First-principles data

Task: estimate the GGA-PBE result for LaAlO₃ (LAO) (Imma).
Answer: a-axis length 5.405 Å, b-axis lattice constant 7.634 Å and c-axis length 5.428 Å

Q: What does GGA-PBEsol give for TiSb₂ (titanium diantimonide) (I4/mcm)?
A: The a-axis length is 6.642 Å, the c-axis length is 5.704 Å, the density is 7.692 g/cm3, the mean nearest-neighbour distance is 2.868 Å and the minimum nearest-neighbour distance is 2.852 Å.
In experiments on it, a = 6.653, c = 5.807 Å (293 K, diffraction).